DFT results

Calculations on In7P4Sb3 (space group R3m) with HSE06 hybrid DFT yield a theoretical band gap of 0.00 eV.
Calculations on LaSbS2F2 (space group Pmn2_1) (ε_biax = +2.25% in the (001) plane, all other strains zero) with DD-r2SCANH yield a theoretical band gap of 2.90 eV.
With r2SCAN+D3(BJ), we obtain for ScYO3 (space group Imma) a theoretical band gap of 4.24 eV. As measured, ScYO3 (phase not stated) has a band gap of 5.8 eV (film, co-sputtered on Ge).
With r2SCAN+rVV10, we obtain for SnTiS4 (space group P-3m1) a theoretical band gap of 0.65 eV.
With DFT-LDA, we obtain for Al2GaN3 (space group P6_3mc) a theoretical band gap of 3.28 eV. Measurements on Al2GaN3 (alloy, P63mc) find a band gap of 4.87 eV (film, optical transmittance and reflectance).
Calculations on MoWTi2S2Se6 (space group Pmm2) ((010) plane strained biaxially by -1%) with HSE06+D3(BJ) yield a theoretical band gap of 0.00 eV.
Calculations on LaCaS2 (space group P4/mmm) with vdW-DF3-opt2 yield a theoretical band gap of 0.00 eV.
Calculations on Al2GaP2As (space group I-4m2) with HSE06 hybrid DFT yield a theoretical band gap of 2.22 eV.
Calculations on CuIrRu (space group P4/nmm) with DFT (PBEsol) yield a theoretical band gap of 0.00 eV.
Calculations on GaCu2ScO4 (space group P-3m1) (P = 8 GPa) with LMBJ yield a theoretical band gap of 1.63 eV.
With DFT-LDA, we obtain for PbCdSSe (space group P-6m2) a theoretical band gap of 0.39 eV.
With r2SCAN+D3(BJ)-ATM, we obtain for MoSi2-type Au2Al (space group I4/mmm) (+1.6% uniaxial strain along [110], other dimensions held) a theoretical band gap of 0.00 eV. In the lab, unstrained Au2Al (phase not stated) shows a band gap of 0 eV (metallic, no gap).
With GW (G0W0@r2SCAN), we obtain for GaGeIO6 (space group P312) a theoretical band gap of 2.91 eV.
Calculations on ZnAu2SiTe4 (space group I-4) with B3PW91 yield a theoretical band gap of 0.86 eV.
Calculations on LiICl2 (space group P63/mmc) with rMS-RPBEl yield a theoretical band gap of 1.64 eV.
Calculations on ZnKP (space group P4/nmm) with r2SCAN0 yield a theoretical band gap of 2.02 eV.